DFT results

| formula | symmetry | system | method | remark | result | measured |
|---|---|---|---|---|---|---|
| Pd3As | P1 | neutral As-on-Pd antisite (14-fold site), 32-atom cell | r2SCAN+rVV10 | - | density of states within about 0.4 eV of the Fermi level 0.395 states/eV per atom | - |
| Hf₃MgN(110) | Cmcm | 6.3 Å film | PBEsol | - | density of states within about 0.2 eV of the Fermi level 1.321 states/eV per atom | - |
| Au₂SrGe₂(110) | P4/nmm | 8.9 Å film | HSE06 | - | density of states within about 0.2 eV of the Fermi level 0.367 states/eV per atom | - |
| ilmenite-type SnZnO₃ | R3̄ | phosphorus on the zinc site (PZn), 12.5% P | PBEsol+D3 | doubtful | theoretical widest gap near the Fermi level 0.809 eV | undoped SnZnO3 (R-3): optical gap 3.7 eV (at an unstated temperature, by optical absorption) |
| Sc₃As₂S(101̄0) | P3̄m1 | 6.5 Å film | HSE06 | - | theoretical band gap 0.00 eV | - |
| In₄WMoNa₂F₁₂ | I4/mmm | - | r2SCAN | doubtful: the cells may be in different spin or electronic states, so their differences needn't come from the stated change | density 5.301 g/cm³; mean distance to the nearest neighbour 2.263 Å; lattice constant a 8.639 Å; lattice constant c 8.504 Å; mean distance from Mo to its 6 nearest neighbours 2.066 Å; mean distance from W to its 6 nearest neighbours 2.069 Å | - |
| ZrAg5 | P4/mmm | Cu substituting for Ag (site 3 of 3), 1 in 20 | MACE-MPA-0 (machine-learned potential) | - | substitution energy 0.15 eV | - |
| ordered LaP₀.₅As₀.₅ | P4/mmm | - | r2SCAN | - | density of states within about 0.4 eV of the Fermi level 0.109 states/eV per atom | - |
| ordered Al₃Te₂.₅Se₁.₅ | Pm | - | r2SCAN+D3(BJ) | - | density of states within about 0.4 eV of the Fermi level 0.182 states/eV per atom | - |
| 1T-VSe₂ | - | - | PBEsol+DMFT | - | theoretical band gap 0.00 eV | - |
| Pd₂Nb₃ | I4/mmm | neutral interstitial boron (Bᵢ), 25-atom cell, Pd-rich | r2SCAN | - | formation energy 0.58 eV | - |
| β-Al2TiO5 | Cmcm | Sn substituting for Al, 1 in 12 | PBEsol | - | substitution energy 5.49 eV | - |
| ordered La₄Ge₂.₅Sn₀.₅ | I4̄ | arsenic on the germanium site (AsGe) (site 1 of 2), 1 in 10 | HSE06 | - | density of states within about 0.4 eV of the Fermi level 0.461 states/eV per atom | - |
| AlGa₄Ir | I4/mcm | - | r2SCAN | - | bulk modulus 111 GPa | - |
| Ni₃PtLa₂As₄ | C222 | silver on the nickel site (AgNi) (5-fold site), 1 in 9 | LDA | - | density of states within about 0.4 eV of the Fermi level 0.461 states/eV per atom | - |
| IrNa₂F₆ | P3̄1m | neutral iridium self-interstitial (Irᵢ), 27-atom cell, from the pure elements | PBEsol | - | formation energy 3.71 eV | - |